Calculated properties

Q: What does rev-vdW-DF2 give for HfPtS3Te (P3m1) (ε = +4.5% along [0001], all other strain components zero) (remark: doubtful: the gap is so narrow that the bands may be inverted)?
A: The me* is 0.62 m_e.

Q: What does DFT-PBEsol give for Mn2NiSn3 (Cmmm)?
A: The polycrystalline longitudinal elastic wave velocity vl is 4.743 km/s, the transverse wave speed cT in a polycrystalline solid is 2.529 km/s and the elastic Debye temperature θD is 323.6 K.

Q: What does DD-r2SCANH give for CsSbF4 (C2) (constrained to the CsAsF4 lattice)?
A: The computed lowest direct bandgap is 7.889 eV.

Q: What does hybrid DFT (HSE06) give for Sr8Sn3GeP8 (P1)?
A: The computed bandgap energy is 1.08 eV.

Task: estimate the EAM (force field) result for WCoPt2 (P4/mmm) (remark: not the ground state).
Answer: volume 14.6 Å³ per atom

Q: What does BEEF-vdW give for HfTa2Se4 (C2/m) (remark: doubtful: it includes the strain energy of another functional's geometry)?
A: The enthalpy of formation is -0.77 eV per atom.

Task: estimate the hybrid DFT (HSE06) result for In3BP3As (Amm2).
Answer: computed lowest direct bandgap 0.413 eV and directional harmonic mean hole mass ⟨1/mh*⟩⁻¹ 0.149 m_e

Task: estimate the AM05 result for Nb2TaV2Al (C2/m) (+1.5% shear strain between [001] and [010]).
Answer: computed bandgap energy 0.00 eV

Q: What does DFT-PBEsol give for YSc4InN6 (P3m1)?
A: The volume is 11.9 Å³ per atom.

Q: What does hybrid DFT (HSE06) give for Mg2GdCu (I4/mmm)?
A: The bulk modulus B is 46 GPa.

When unstrained PbO (Pbcm) is measured, the refractive index is 2.61 (mineral optics).
Q: What does HSE06+BSE give for beta-PbO (uniaxial strain ε = +0.8% along [001])?
A: The refractive index at λ = 589 nm from the Bethe–Salpeter equation is 2.836.

Q: What does DFT (r2SCAN) give for FeAg2Cu3Sn6 (P3m1)?
A: The volume is 20.2 Å³ per atom.